hybrid DFT (HSE06) gives RaPbGe [Pnma] a computed band gap of 0.6 eV.
hybrid DFT (HSE06) gives InSb3O6 [Ia-3] a computed band gap of 2.9 eV.
r2SCAN+U predicts that LuMoO4 [C2/c] has a computed band gap of 1.2 eV.
hybrid DFT (HSE06) predicts that Sc2AgTlTe4 [#63] has a computed band gap of 0.8 eV.
hybrid DFT (HSE06) gives SnGeSeS [#31] a computed band gap of 1.2 eV.
hybrid DFT (HSE06) predicts that GeAsP [#55] has a computed band gap of 2.0 eV.
hybrid DFT (HSE06) predicts that FeO(OH) [R3m] has a computed band gap of 3.6 eV.
DFT (r2SCAN) predicts that ZnThSbN [#129] has a computed band gap of 0.1 eV.
DFT (r2SCAN) gives CdO2 [#136] a computed band gap of 1.0 eV.
hybrid DFT (HSE06) gives CrAgP2S6 [#146] a computed band gap of 2.1 eV. Experimentally, CrAgP2S6 (P2/c) has an optical gap of 1.32 eV (300 K, absorption onset from transmission and reflection).
DFT (r2SCAN) gives La2Si2O7 [#62] a computed band gap of 5.6 eV.
hybrid DFT (HSE06) gives Mg2TeSe [#156] a computed band gap of 2.7 eV.
G0W0 with spin-orbit coupling gives Ga2SiPo [#122] a computed band gap of 0.6 eV.
DD-r2SCANH with spin-orbit coupling predicts that 2H-TaNaS2 has a computed band gap of 1.1 eV.
r2SCAN+U gives NiMg3O4 [#166] a computed band gap of 3.9 eV.
hybrid DFT (HSE06) gives NbTaSiTe4 [#14] a computed band gap of 0.3 eV.
DFT (r2SCAN) gives BaLaRe2N6 [P4/mmm] a computed band gap of 0.0 eV.
DFT (r2SCAN) gives BeSiP2 [#29] a computed band gap of 1.6 eV.
hybrid DFT (HSE06) gives Ga7InN8 [#8] a computed band gap of 2.7 eV.
hybrid DFT (HSE06) gives Al2TeSe [#160] a computed band gap of 1.7 eV.
r2SCAN+rVV10 predicts that Sc4Se3S [#166] has a computed band gap of 0.0 eV.
hybrid DFT (HSE06) predicts that SrBa5Te2O12 [#2] has a computed band gap of 5.2 eV.
r2SCAN+rVV10 predicts that InTeO3Br [#62] has a computed band gap of 2.8 eV.
hybrid DFT (HSE06) gives Ir4LaGe3P9 [#146] a computed band gap of 0.5 eV.
hybrid DFT (HSE06) predicts that CsBiC2O6 [#15] has a computed band gap of 5.7 eV.
r2SCAN+rVV10 gives PdCuSe2Cl [#62] a computed band gap of 0.5 eV.
r2SCAN+rVV10 predicts that KI [#194] has a computed band gap of 4.2 eV. In the lab, KI (rocksalt, Fm-3m) shows a band gap of 6.2 eV.
DFT (r2SCAN) predicts that ErGa3 [Pm-3m] (remark: 4f levels left out) has a computed band gap of 0.0 eV.
hybrid DFT (HSE06) predicts that BaMgThTiO6 [Pc] has a computed band gap of 4.8 eV.
hybrid DFT (HSE06) predicts that Mo3Hg8O13 [#13] has a computed band gap of 2.1 eV.
hybrid DFT (HSE06) predicts that Ru2Ni2La2PbSrO12 [#1] has a computed band gap of 2.0 eV.
DFT (r2SCAN) gives Ca3In2O4 [P-3m1] a computed band gap of 0.7 eV.